DFT results

Task: estimate the r2SCAN+rVV10 result for K3Pu3SbSe8 (R-3m).
Answer: nearest neighbours (Sb–Se) 2.87 Å, nearest neighbours (Pu–Se) 2.88 Å and nearest neighbours (K–Se) 3.28 Å

Q: What does r2SCAN give for Cu6GaGe (P-6m2)?
A: The energy of formation is -0.04 eV per atom.

Task: estimate the r2SCAN result for AgCuF6 (R-3).
Answer: elastic constant (C15) -9.4 GPa

Q: What does r2SCAN give for Ba7Al4Si9 (Fmm2) (remark: metallic, and in good metals electrons carry most of the heat)?
A: The bulk over shear modulus is 1.38, the longitudinal sound speed is 4.83 km/s, the transverse sound speed is 2.93 km/s, the mean sound speed is 3.24 km/s, the Debye temperature is 317 K and the minimum lattice thermal conductivity is 0.64 W/(m K).

Task: estimate the r2SCAN result for TaNbIrPd (Pmmm).
Answer: reflectance (450 nm) 58 %, reflectance (550 nm) 63 %, reflectance (633 nm) 62 % and reflectance (650 nm) 60 %

Task: estimate the r2SCAN+rVV10 result for Ag2TeSe2S (Cc).
Answer: energy above hull 3 meV/atom, cohesive energy 2.97 eV/atom, density 6.24 g/cm³ and formation energy with spin-orbit coupling -0.072 eV/atom

Q: What does r2SCAN+U give for LiCuRhF6 (C2/c)?
A: The energy above hull is 11 meV/atom and the density is 4.93 g/cm³.

Task: estimate the r2SCAN result for TiNiCu (Pnma).
Answer: plasma frequency 3.81 eV, rms Fermi velocity 4.23 ×10⁵ m/s, resistivity times mean free path 15.1 ×10⁻¹⁶ Ω m², lowest plasma frequency 3.16 eV, highest plasma frequency 4.16 eV and resistivity times mean free path along best axis 12.7 ×10⁻¹⁶ Ω m²

Task: estimate the r2SCAN result for Ba4MgRe2O12 (R3m).
Answer: mean Bader basin volume (Ba) 22.2 Å³, mean Bader basin volume (Mg) 4.5 Å³, mean Bader basin volume (Re) 8.5 Å³ and mean Bader basin volume (O) 13.5 Å³

Task: estimate the r2SCAN result for Ruddlesden–Popper SrDy2Al2O7.
Answer: bulk modulus 193 GPa
Measurements on it find a bulk modulus of 188 GPa (polycrystal, sound velocity).

Task: estimate the r2SCAN result for Y4CN (Imma).
Answer: electrons per atom (filled shells, Y 4d) 1.8, band centre from the Fermi level (filled shells, Y 4d) -1.85 eV, electrons per atom (filled shells, C 2p) 3.3, band centre from the Fermi level (filled shells, C 2p) -2.17 eV, electrons per atom (filled shells, N 2p) 4.2 and band centre from the Fermi level (filled shells, N 2p) -3.61 eV

Q: What does HSE06 give for Sr2MnMoO6 (C2/c)?
A: The calculated least direct gap is 1.93 eV.

Task: estimate the r2SCAN+rVV10 result for Cs2KInAs2 (Ibam).
Answer: volume 35.9 Å³ per atom

Task: estimate the r2SCAN result for VCrMn (P4mm).
Answer: reflectance (450 nm) 48 %, reflectance (550 nm) 49 %, reflectance (633 nm) 52 % and reflectance (650 nm) 54 %

Q: What does r2SCAN+rVV10 shifted to the HSE06 gap give for Hg4GeS6 (Cc)?
A: The calculated onset above band gap is 0.06 eV, the onset of direct absorption at 10 per μm is 2.68 eV, the direct absorption at 589 nm is 7.2 per μm and the efficiency of an ideal solar cell 0.5 μm thick by direct absorption is 30.9 %.

Q: What does r2SCAN+U shifted to the HSE06 gap give for Mn4O7 (P-1)?
A: The refractive index at 589 nm (at 40° from c) is 3.05, the refractive index at 589 nm (at 25° from b) is 3.11 and the refractive index at 589 nm (at 46° from a) is 3.57.